Calculated properties

NbMo<sub>4</sub>Pt<sub>2</sub>Al in #115 by DFT-HSE06 -> formation energy per atom -0.25 eV atom⁻¹
Mg2HgZnTe4 in P-4m2 by DFT-r2SCAN (remark: without LO-TO splitting) -> maximum zone-center phonon frequency (no LO-TO splitting) 288 cm⁻¹
In3Ga2P2Sb3 in C2, +1.6% biaxial strain in the (010) plane, other dimensions held by DFT-HSE06 -> calculated min. direct gap 0.615 eV
HfSnS<sub>2</sub>Se<sub>2</sub> in #44 by DFT-r2SCAN -> formation energy per atom -1.02 eV atom⁻¹
K3HCl2 in P-3m1 by GAM -> hole effective mass (harmonic mean over directions) 4.939 m_0, G<sub>Hill</sub> 9.09 GPa, Hill Young's modulus E<sub>H</sub> 22.97 GPa, second-order elastic constant C<sub>11</sub> 26.65 GPa, second-order elastic constant C<sub>12</sub> 10.72 GPa
NaBiS<sub>2</sub> in #166 by DFT-r2SCAN (remark: without LO-TO splitting) -> maximum zone-center phonon frequency (no LO-TO splitting) 335 cm⁻¹
Mo<sub>2</sub>TaNbC<sub>4</sub> in #47 by BEEF-vdW -> calculated bandgap energy 0.00 eV
Pd<sub>3</sub>Al<sub>2</sub> in #139 by DFT-PBEsol -> average volume per atom 14.1 Å^3/atom
FrRbK<sub>2</sub>OCl<sub>2</sub> in #107 by DFT-PBEsol -> B<sub>0</sub> 16 GPa
Cu<sub>2</sub>TlAlSe<sub>4</sub> in #121 by DFT-HSE06 -> average volume per atom 23.7 Å^3/atom
Ga<sub>2</sub>AlN<sub>3</sub> in #119, at 2.5 GPa by GW (G₀W₀@r²SCAN) -> calculated min. direct gap 4.146 eV; vs experiment: Ga2AlN3 (alloy, P63mc): band gap 4.09 eV (film, photoluminescence peak)
BaSr2MgO in P4/mmm by DFT-r2SCAN -> formation energy per atom -1.14 eV atom⁻¹
CuCdAlS3 in Cm by DSH -> calculated bandgap energy 2.65 eV
ZrPt<sub>2</sub>Zn in #123 by DFT-r2SCAN -> wavenumber of the lowest-lying optical phonon at the Brillouin zone centre (negative if imaginary) 49.82 cm⁻¹
Ca<sub>4</sub>As<sub>2</sub>BrI in #166 by DFT-PBEsol -> low-frequency dielectric constant 13.3
Bi8Te9S3 in Pm by r²SCAN+D3(BJ) -> formation energy per atom -0.27 eV atom⁻¹
BeCu2 in I4/mmm by SCAN+rVV10 -> average volume per atom 9.9 Å^3/atom
ordered Cd<sub>0.2</sub>Zn<sub>0.8</sub>O in #119 by DFT-HSE06 -> average volume per atom 12.7 Å^3/atom
In<sub>4</sub>BiP<sub>3</sub> in #215 by DFT (LDA) -> formation energy per atom -0.10 eV atom⁻¹
K2AgYI6 in R3 by DFT-r2SCAN -> average volume per atom 41.6 Å^3/atom
Tl4IrO4 in C2/m by DFT-HSE06 -> average volume per atom 23.1 Å^3/atom
CaSnSeTe in #25 by DFT-r2SCAN -> electron band mass 0.28 m_0
CaAuAs in #187, +1.5% uniaxial strain along [1-100] by DFT-r2SCAN -> average volume per atom 22.8 Å^3/atom
LiIrO<sub>2</sub> in #166 by DFT-PBEsol -> average volume per atom 9.8 Å^3/atom
Ca<sub>2</sub>MnSeO<sub>6</sub> in #87 by DFT-r2SCAN (remark: not the ground state) -> mass per unit volume 4.643 g cm⁻³, average nearest-neighbor distance 2.018 angstrom, a 5.340 angstrom, cell length c 7.778 angstrom, average distance from Ca to its 12 nearest neighbors 2.710 angstrom
CoNi5 in P4/mmm, -0.8% uniaxial strain along [110] by HSE03 -> magnetization M 1.05 μB per atom
φ-AgIn2 in I4/mcm, -1.5% biaxial strain in the (110) plane by DFT-PBEsol (remark: without LO-TO splitting) -> maximum zone-center phonon frequency (no LO-TO splitting) 184 cm⁻¹
Na<sub>2</sub>CdGeTe<sub>2</sub>Se<sub>2</sub> in #5 by AM05 -> calculated bandgap energy 0.63 eV
Sr<sub>2</sub>CaIn<sub>3</sub>Bi<sub>6</sub> in #12, +4.5% shear strain between [001] and [010] by PET-OMat-S (machine-learned potential) (remark: without LO-TO splitting) -> maximum zone-center phonon frequency (no LO-TO splitting) 153 cm⁻¹
LaLuAg<sub>2</sub>Cu<sub>2</sub>Zn<sub>6</sub> in #44, -0.8% biaxial strain in the (010) plane by DFT-r2SCAN -> calculated bandgap energy 0.00 eV
MgAu<sub>2</sub>Al in #225 by MS-PBEl -> electronic DOS in a window of about ±0.2 eV centered on the Fermi energy 0.258 states/eV per atom, mean carrier speed at the Fermi energy 13.39 10⁵ m/s
Cs<sub>2</sub>PdS<sub>2</sub> in #71 by MS1 (remark: doubtful) -> electron band mass 1.44 m_0